Simulation summary

Crystal, Space group, Case, Functional, Remark, Result, expt.
monoclinic ordered Si₂.₅Ge₀.₅P₄, "Pm, no. 6", under biaxial strain of -3% in the (010) plane, SevenNet-0 (machine-learned potential), -, strain energy 11.97 meV/atom; ⟨σ_∥⟩ (tension positive) -2.998 GPa, -
tetragonal Cu₂LaMn, "P4/mmm, no. 123", -, PBEsol, not the ground state, magnetic moment 0.98 μB/atom, -
orthorhombic ordered W₀.₅Mo₀.₅, "Cmme, no. 67", under 6 GPa pressure, EAM (force field), -, wavenumber of the lowest-lying optical phonon at the Brillouin zone centre (negative if imaginary) 104.4 cm^-1, -
SnGe, Imm2, -, GFN1-xTB (tight binding), -, V/N 28.4 Å^3/atom, -
rhombohedral FeLa₂O₆Ti, "R3̄, no. 148", -, HSE03, -, largest on-site spin moment 3.636 μ_B, -
WC-type niobium nitride, -, under biaxial strain of -0.5% in the (0001) plane, PBE, -, wavenumber of the lowest-lying optical phonon at the Brillouin zone centre (negative if imaginary) 511.6 cm^-1, -
thiogallate-type cadmium thioaluminate, -, under 4 GPa pressure, PBEsol, -, hole effective mass m_h* harmonically averaged over directions 0.523 m_e, -
tetragonal O₆PbSrTi₂, "P4/mmm, no. 123", fixed SrPbSn₂O₆ cell, PBE, -, theoretical bandgap 1.65 eV, Pb0.5Sr0.5TiO3 (alloy): optical gap 3.55 eV (film)
luzonite Ga₀.₇₅Al₀.₂₅As, -, -, r2SCAN, -, theoretical bandgap 1.30 eV, "Ga0.75Al0.25As (alloy, F-43m): band gap 1.81 eV (film, 300 K, direct, reflectivity)"
hexagonal molybdenum phosphide (MoP), "P6₃/mmc, no. 194", -, MACE-MPA-0 (machine-learned potential), -, V/N 17.6 Å^3/atom, MoP (P-6m2): volume 14.35 Å³/atom (diffraction)
monoclinic Cu₄Ni₃, "C2/m, no. 12", +1% uniaxial strain parallel to [010], PBEsol, -, longest Ni bond length in the first coordination shell 2.513 Å; mean transverse strain ε_trans -0.330 %, -
cubic Laves phase V₂Zr, -, -, PET-OMAD-S (machine-learned potential), -, C11 119.5 GPa; C12 126.0 GPa; C44 0.51 GPa, -
tetragonal O₂SnZn, "P4mm, no. 99", -, PBE+D3(BJ), without LO-TO splitting, ω_max(Γ) 525 cm^-1, -
tetragonal KLaO₆Zr₂, "I4̄2m, no. 121", -, RPBE, doubtful: it includes the strain energy of another functional's geometry, heat of formation -2.99 eV per atom, -
tetragonal AlBi₂O₆Sc, "P4/mmm, no. 123", -, PBE0, -, "theoretical direct gap E_g,dir 2.813 eV", -
rhombohedral In₃O₆Y, "R3, no. 146", -, PBEsol, -, V/N 13.2 Å^3/atom, -
HfZrO4, Cmmm, -, LDA, -, calculated density 7.512 g/cm³; average nearest-neighbour interatomic distance 2.066 Å; lattice parameter a 6.779 Å; b-axis length 6.793 Å; lattice parameter c 3.203 Å; average of the 6 shortest interatomic distances from the Zr site 2.084 Å, -
monoclinic Cr₂O₁₁Ti₄, "C2/m, no. 12", -, PBE+U, -, largest on-site spin moment 3.090 μ_B, -
Sr2HfSnO6, C2/m, -, PBE, -, electron effective mass 0.39 m_e, -
orthorhombic Ga₄S₂SeTe, "Amm2, no. 38", -, r2SCAN, -, V/N 23.9 Å^3/atom, -
BaCuP, P63/mmc, on the lattice of SrCuP, PBE, doubtful, D(E) averaged from about 0.2 eV below to about 0.2 eV above E_F 0.071 states/eV per atom, -
monoclinic PdPt₃Te₄, "Cm, no. 8", under biaxial strain of -1% in the (010) plane, LDA, -, V/N 21.9 Å^3/atom, -
Pb2SnMg2S5, R3m, -, PBEsol, -, heat of formation -0.85 eV per atom, -
T2-Al₂C₂Mg, -, under biaxial strain of +1.2% in the (0001) plane, PBE, -, V/N 11.8 Å^3/atom, "unstrained Al2C2Mg (P-3m1): volume 11.49 Å³/atom (298 K, diffraction)"
GaSe, P-6m2, +2.4% uniaxial strain along [11-20], PET-OMAD-S+D3(BJ) (machine-learned potential), -, strain energy 3.292 meV/atom; stress along the uniaxial loading direction (positive for tension) 1.914 GPa, -
tetragonal AlRhRuTa, "P4mm, no. 99", -, PBEsol, -, θ_D^el 385.7 K, -
monoclinic zirconia (ZrO₂), "C2/m, no. 12", -, HSE06@PBE, -, "theoretical direct gap E_g,dir 6.628 eV", "ZrO2 (monoclinic, P21/c): smallest direct gap 5.3 eV (electron energy loss spectroscopy)"
trigonal In₆N₅P, "P3m1, no. 156", under biaxial strain of +0.8% in the (0001) plane, LAK, -, D(E) averaged from about 0.4 eV below to about 0.4 eV above E_F 0.050 states/eV per atom, -
trigonal Al₄SSeTe₂, "P3m1, no. 156", under biaxial strain of +1.5% in the (0001) plane, B3PW91, -, theoretical bandgap 1.88 eV, -
tetragonal BaCuO₄Pb, "I4mm, no. 107", under biaxial strain of +0.75% in the (100) plane, PET-MAD-S 1.6 (machine-learned potential), -, V/N 14.1 Å^3/atom, -
Cu2InGaO4, P-3m1, "+2% uniaxial strain along [0001], other dimensions held", PBEsol, -, strain energy 5.819 meV/atom; stress along the uniaxial loading direction (positive for tension) 7.819 GPa, -
TmFe4As2, P42/mnm, -, PBE, -, lattice parameter a 7.188 Å; lattice parameter c 3.833 Å, -